CrP4 in C2/c, monoclinic was studied in vdW-DF2, where its a equals 5.357 angstrom, its unit cell dimension b equals 11.158 angstrom, its c-axis lattice parameter equals 6.192 angstrom and its beta equals 111.88 degrees. Experiment gives CrP4 (C2/c) a = 5.192, b = 10.761, c = 5.77 Å (powder X-ray diffraction, on the paper's own axes). Within DFT-r2SCAN, demicheleite-(Cl) (BiSCl) is found to have a formation energy from the elements of -0.78 eV atom⁻¹. When BiSCl (Pnma) is measured, the formation enthalpy is -0.7169 eV/atom (powder, 298 K, decomposition pressure measurements). K3Ta2AsSe11 in Cc, monoclinic was studied in r2SCAN-L, where its theoretical bandgap equals 1.35 eV. Within DFT-PBE, GdPd3 in Pm-3m, cubic is found to have a formation energy from the elements of -0.84 eV atom⁻¹. In the lab, it shows a formation enthalpy of -319 kJ/mol (powder, direct synthesis calorimetry). Within DFT-HSE06, O3-LiCoO2 is found to have a mean atomic volume of 7.9 Å3/atom. Experimentally, it has a volume of 8.04 Å³/atom (298 K, diffraction). Cs2CrO4 in Pnma was studied in optB86b-vdW, where its formation energy from the elements equals -2.22 eV atom⁻¹. When it is measured, the formation enthalpy is -1429 kJ/mol, or -2.116 eV/atom (orthorhombic). Within AM05, PbO-type FeTe is found to have a Fe spin magnetic moment ms of 1.65 μ_B. Experiment gives FeTe (P4/nmm) an ordered moment of 2.3 μB (for Fe, approximate). Na2Ta4O11 in R-3c, rhombohedral was studied in MS2, where its mean atomic volume equals 12.0 Å3/atom. Experimentally, it has a volume of 11.92 Å³/atom (293 K, diffraction). Within LAK, Pb2NbO2(SeO3)2Cl in P2_1, monoclinic is found to have an a of 8.705 angstrom, a unit cell dimension b of 5.476 angstrom, a c-axis lattice parameter of 10.893 angstrom and a beta of 112.20 degrees. Within DFT-r2SCAN, marcasite-type RuSb2 is found to have a cohesive energy of 4.08 eV atom⁻¹. hexagonal YInO3 in P6_3cm, hexagonal was studied in DFT (LDA), where its a equals 6.210 angstrom and its c-axis lattice parameter equals 12.113 angstrom. Experimentally, YInO3 (P63cm) has a = 6.273, c = 12.256 Å (powder X-ray diffraction). Within DFT-r2SCAN, MoI2 in Cmce, orthorhombic is found to have a mean atomic volume of 37.9 Å3/atom. In the lab, it shows a volume of 34.64 Å³/atom (diffraction). Within BLYP, β-LiGaO2 is found to have a mean atomic volume of 11.4 Å3/atom. Experiment gives it a volume of 10.75 Å³/atom (diffraction). Within HSEsol, L12 CoPt3 is found to have a c33 of 343 GPa, a c44 of 128 GPa and a c66 of 128 GPa. As measured, CoPt3 (Pm-3m) has a C44 of 102 GPa (L12 ordered (Cu3Au type), single crystal, 300 K, inelastic neutron scattering). Within DFT-r2SCAN, LaCuOTe in P4/nmm, tetragonal is found to have a mean atomic volume of 20.4 Å3/atom. Within r2SCAN+D3, Yb2Ni12P7 in P-6, hexagonal is found to have a total magnetic moment per atom of 0.00 μB/atom. Within revPBE, MgGa2S4 in C2/c is found to have a mean atomic volume of 22.6 Å3/atom. In experiments on it, the volume is 20.81 Å³/atom (diffraction). Pb5S2I6 in C2/m, monoclinic was studied in vdW-DF3-opt2, where its a equals 14.369 angstrom, its unit cell dimension b equals 4.444 angstrom, its c-axis lattice parameter equals 14.630 angstrom and its beta equals 97.96 degrees. Experiment gives Pb5S2I6 (C2/m) a = 14.338, b = 4.437, c = 14.552 Å (single crystal, single-crystal X-ray diffraction, on the paper's own axes). Within HSE06, corrected for spin-orbit coupling, CdI2-type GeI2 is found to have a theoretical minimum direct energy gap of 2.75 eV. In the lab, it shows a band gap of 2.59 eV (optical measurement). NaIn(TeO3)2 in Pbca, orthorhombic was studied in DFT-r2SCAN, where its a equals 8.309 angstrom, its unit cell dimension b equals 13.621 angstrom and its c-axis lattice parameter equals 10.650 angstrom. In experiments on it, a = 8.265, b = 13.568, c = 10.673 Å (298 K, diffraction, on the paper's own axes). Within BLYP, monticellite (CaMgSiO4) is found to have a c33 of 206 GPa, a c44 of 53.4 GPa and a c66 of 48.2 GPa. Within B3LYP, zircon-type TbVO4 (remark: 4f levels left out) is found to have a theoretical minimum direct energy gap of 4.79 eV. AlB2-type TiB2 in P6/mmm, hexagonal was studied in rev-vdW-DF2, where its isotropic modulus of rigidity equals 258 GPa, its orientation-averaged Young's modulus equals 581 GPa, its isotropic Poisson's ratio equals 0.124, its c11 equals 653 GPa, its c12 equals 70.0 GPa and its c13 equals 110 GPa. Experiment gives TiB2 (P6/mmm) a shear modulus of 230 GPa (300 K), a Young's modulus of 529 GPa (ceramic), a Poisson's ratio of 0.11 (298 K), a C11 of 654.5 GPa (single crystal, 300 K, rectangular parallelepiped resonance), a C12 of 48.98 GPa (single crystal, 300 K) and a C13 of 93 GPa (single crystal, dynamic resonance). Within G0W0@r2SCAN, Na3WO4Cl in P4/nmm (on the r2SCAN structure) is found to have a theoretical minimum direct energy gap of 7.71 eV.